Calculated properties

At the r²SCAN level, Ti2AuNiAl2 in P-6m2, No. 187 shows a formation energy of -0.50 eV per atom.
According to r2SCAN50, WMoSe2S2 in P1, No. 1 has a calculated band gap of 3.29 eV. Experimentally, WMoSe2S2 (alloy, P63/mmc) has an optical gap of 1.74 eV (nanostructure, UV-Vis absorbance).